{"formula": "Y3Sc2BN6", "sg": "P3m1", "xc": "PET-OMat-S (machine-learned potential)", "remark": "without LO-TO splitting", "maximum zone-center phonon frequency (no LO-TO splitting) [cm^-1]": 646}
{"formula": "V2MoRu", "sg": "Fm-3m", "case": "at 1.5 GPa", "xc": "WC", "remark": "without LO-TO splitting", "maximum zone-center phonon frequency (no LO-TO splitting) [cm^-1]": 258}
{"formula": "hexagonal close-packed iridium", "case": "-3% biaxial strain in the (0001) plane", "xc": "GGA-PBE", "remark": "without LO-TO splitting", "maximum zone-center phonon frequency (no LO-TO splitting) [cm^-1]": 186}
{"formula": "NiAs-type nickel(II) sulfide", "case": "+2% biaxial strain in the (0001) plane, other dimensions held", "xc": "RPBE", "remark": "without LO-TO splitting", "maximum zone-center phonon frequency (no LO-TO splitting) [cm^-1]": 268, "measured": "unstrained NiS (R3m): highest zone-centre phonon 370 cm⁻¹ (Raman)"}